Simulation summary

According to HSE, a free-standing 2D crystal of Bi4S3Se3 has a calculated band gap of 1.5 eV.

According to HSEsol, SnZrS4 (P-3m1) has a calculated band gap of 1.5 eV.

According to r2SCAN+SOC, trigonal CaMg2Sb2 (P-3m1) (+2.4% biaxial strain in the (10-10) plane, other dimensions held) has a calculated band gap of 0.9 eV.

According to GGA-PBE, orthorhombic GaAlO3 (Pmn2_1) has a calculated band gap of 2.3 eV. Experiment gives GaAlO3 (alloy, R-3c) a band gap of 6.45 eV (film, XPS energy-loss onset).

According to optB86b-vdW, MnCo (Pm-3m) has a calculated band gap of 0.0 eV.

According to GGA-PBE, trigonal Mn2TeSe (P3m1) has a calculated band gap of 0.0 eV. When Mn2TeSe (alloy, P63mc) is measured, the band gap is 2.7 eV (film, UV-visible optical transmission).

According to GW (G₀W₀@PBEsol), h-boron nitride (+3% biaxial strain in the (0001) plane) has a calculated band gap of 4.8 eV. Measurements on unstrained BN (hexagonal, P63/mmc) find a band gap of 5.95 eV (single crystal, direct, estimated from experiment).

At the GGA-PBEsol level, ZrAuPb2 (P4/nmm) shows a calculated band gap of 0.0 eV.

According to LDA, tetragonal In2GaP2As (I-4m2) has a calculated band gap of 0.3 eV.

According to HSE, In3GaAl4O12 (R3) (at 10 GPa) has a calculated band gap of 4.7 eV.

At the GW (G₀W₀@PBE) level, cubic lithium bismuthide (Fm-3m) (-2.25% uniaxial strain along [111], other dimensions held) shows a calculated band gap of 0.9 eV. As measured, unstrained Li3Bi (Fm-3m) has a band gap of 0.7 eV (thermal gap).

According to PBE0, monoclinic boron phosphate (P2_1) (at 15 GPa) has a calculated band gap of 10.1 eV.

At the r²SCAN level, tetragonal NaAgCl2 (P4/mmm) shows a calculated band gap of 1.9 eV.

According to HSE06@PBE, rhombohedral CaAl2HfO6 (R32) (at 7.5 GPa) has a calculated band gap of 6.0 eV.

At the rev-vdW-DF2 level, SnGeO2 (Cmc21) shows a calculated band gap of 1.5 eV.

At the HSE06@PBE level, high-temperature clinoenstatite (magnesium metasilicate) (C2/c) (+1% uniaxial strain along [100]) shows a calculated band gap of 6.3 eV. In the lab, unstrained MgSiO3 (enstatite, Pbca) shows a band gap of 8.8 eV (300 K, normal-incidence specular reflectance).

According to WC, ZnCdGa4O8 (F-43m) has a calculated band gap of 2.0 eV.

At the AM05 level, cubic barium titanium oxide (Pm-3m) shows a calculated band gap of 1.7 eV. In experiments on it, the band gap is 3.41 eV (thermal gap from high-temperature equilibrium conductivity (above 600 C), conductivity minimum vs PO2).

At the r²SCAN level, hexagonal tungsten diphosphide (P6_3/mmc) (remark: doubtful: the gap is so narrow that the bands may be crossed or inverted) shows a calculated band gap of 0.1 eV. Experiment gives WP2 (Cmc21) a band gap of 0 eV (a metal, no gap).

At the GGA-PBEsol level, monoclinic WMn3Co4P4 (Pm) (+2.25% biaxial strain in the (100) plane) shows a calculated band gap of 0.0 eV.

According to revTPSS, rhombohedral LiPtF6 (R-3) has a calculated band gap of 0.0 eV.

According to HSE06+D3(BJ), rhombohedral TiSiC2 (R3m) (-0.8% uniaxial strain along [11-20]) (remark: doubtful: the k-points may have missed a band edge, or a crossing of bands) has a calculated band gap of 2.0 eV.

At the revPBE level, monoclinic Au3Al2GaSe6 (Cm) shows a calculated band gap of 0.0 eV.

According to HSE06@PBE, rhombohedral In2GaAlO6 (R3) (+2% biaxial strain in the (0001) plane) has a calculated band gap of 3.5 eV.